DFT results

* h-BN [P63/mmc], at 1 GPa: r2SCAN+rVV10 theoretical smallest direct gap 4.051 eV; vs measured: BN (hexagonal (layered), P63/mmc): smallest direct gap = 6.42 eV (film, 300 K, photocurrent excitation spectroscopy)
* Ba₂SrZr₃O₉ [P4/mmm]: DFT-HSE06 theoretical E_g 4.7 eV
* Heusler TiCo2Mn [Fm-3m]: DFT-r2SCAN (remark: doubtful) volume per atom 13 A^3/atom
* CdZnS₂ [P3m1], +2.4% biaxial strain in the (10-10) plane: DFT-r2SCAN c-axis lattice parameter 26.95 angstrom, density 4.377 g/cm³, nearest-neighbor distance averaged over all atoms 2.423 angstrom, minimum distance from Cd to its nearest neighbors 2.522 angstrom, distance from cadmium to the furthest atom in its first coordination sphere 2.570 angstrom, strain component in the direction normal to (101̄0) -2.326 %
* KCaCO₃F [P6̄m2], -2% biaxial strain in the (0001) plane: HSE06@PBE theoretical E_g 6.2 eV
* WHf₃Se₂Te₆ [P3m1]: rev-vdW-DF2 density of states within about 0.4 eV of the Fermi energy 0.406 states/eV per atom
* HgZnTe₂ [P3m1]: DFT (LDA) lowest ω_opt(Γ) (< 0 if imaginary) 27.05 cm⁻¹
* BaPbTi₂O₆ [Fm3̄m]: DFT-PBE G_H 98.41 GPa, VRH Young's modulus 246.8 GPa, elastic stiffness coefficient c11 278.9 GPa, elastic stiffness coefficient c12 111.1 GPa, elastic stiffness coefficient c44 109.5 GPa
* HfZr₃Mo₂N₆ [P3̄m1]: PET-MAD-S 1.6 (machine-learned potential) elastic stiffness coefficient c44 168.3 GPa
* beryllium [P6₃/mmc], -0.8% biaxial strain in the (0001) plane: DFT-PBE volume per atom 8 A^3/atom; vs measured: unstrained Be (P63/mmc): volume = 8.11 Å³/atom (diffraction)
* B1 lithium chloride, -1% biaxial strain in the (001) plane: HSE06@PBE theoretical E_g 7.8 eV; vs measured: unstrained LiCl (rock salt, Fm-3m): band gap = 9.4 eV (mostly low-temperature values)
* Ge₅SiP₆, two-dimensional (2D) nanosheet, +1.2% biaxial strain in its plane: DFT-PBEsol E_vac − E_VBM 5.7 eV
* BiSbS3 [Immm], at 4 GPa: r2SCAN+D3(BJ) density of states within about 0.2 eV of the Fermi energy 0.281 states/eV per atom
* Ga₂AlAs₃ [Imm2], +0.8% uniaxial strain along [010]: DFT-PBE (remark: without LO-TO splitting) highest-frequency Γ mode without LO–TO splitting 343 cm⁻¹
* Hf₃InN₄ [Pm3̄m]: PET-OMAD-S (machine-learned potential) bulk modulus B 229 GPa
* HfTi₃O₈ [Cmmm], +2% uniaxial strain along [100]: DFT-PBE hole effective mass (harmonic mean over directions) 3.734 m0, total energy per atom referenced to zero strain 4.623 meV/atom, longitudinal stress in uniaxial tension (+) or compression (−) 6.834 GPa
* In₂TeSe, two-dimensional (2D) nanosheet, -1% uniaxial strain in its plane, at right angles to a shortest lattice vector: DFT-r2SCAN total energy per atom referenced to zero strain 0.575 meV/atom, 2D uniaxial stress σ (positive in tension) -0.490 N/m
* Hf₃ZrO₈ [Amm2], -2.4% uniaxial strain along [010]: DFT-PBEsol theoretical smallest direct gap 4.388 eV
* vacancy-ordered double perovskite cesium hexachlorotungstate(IV): r2SCAN+rVV10 theoretical E_g 0.0 eV
* InB₃N₃Sb [Pmm2], at 2 GPa: r2SCAN+rVV10 (remark: doubtful) density of states within about 0.2 eV of the Fermi energy 0.165 states/eV per atom
* alpha-alane, -2.4% biaxial strain in the (0001) plane, other dimensions held: MACE-MPA-0 (machine-learned potential) lowest ω_opt(Γ) (< 0 if imaginary) 329.9 cm⁻¹
* MnP-type nickel germanide, -1% biaxial strain in the (010) plane: PET-OMAD-S (machine-learned potential) volume per atom 13 A^3/atom; vs measured: unstrained NiGe (Pnma): volume = 13.40 Å³/atom (diffraction)
* Ag5PS4Cl2 [Amm2]: DFT-PBE theoretical E_g 1.5 eV; vs measured: band gap = 2.71 eV (powder, UV-vis-NIR diffuse reflectance)
* InN [F-43m]: PBE0 theoretical E_g 1.0 eV; vs measured: band gap = 0.61 eV (zincblende, direct)
* ZrS2, sheet, on the lattice of ZrSe2: DFT-HSE06 theoretical E_g 2.3 eV
* GeHf₅N₈ [Pm]: MACE-MPA-0 (machine-learned potential) lowest ω_opt(Γ) (< 0 if imaginary) 74.43 cm⁻¹
* laurite (ruthenium disulphide): GW (G0W0@PBE) theoretical E_g 0.5 eV; vs measured: band gap = 1.38 eV
* K2NaMnF6 [I4/mmm], +2.4% biaxial strain in the (001) plane, other dimensions held: DFT-PBE maximum spin magnetic moment on a single atom 3.610 μ_B, total energy per atom referenced to zero strain 3.844 meV/atom, mean in-plane normal stress in the tension-positive convention 1.998 GPa
* Te₂Ta₂O₉ [Fdd2]: DFT-PBEsol formation enthalpy -2.0 eV per atom
* cubic perovskite PZO: PW91 volume per atom 15 A^3/atom; vs measured: PbZrO3 (Pbam): volume = 14.25 Å³/atom (300 K, diffraction)
* ThPt₂ [Fd3̄m]: MACE-MPA-0 (machine-learned potential) (remark: without LO-TO splitting) highest-frequency Γ mode without LO–TO splitting 205 cm⁻¹
* Al₂Ti [Immm], on the lattice of Al2Cu: DFT-PBE nearest-neighbor distance averaged over all atoms 2.718 angstrom, mean bond length between the Ti site and its 12 nearest neighbours 2.757 angstrom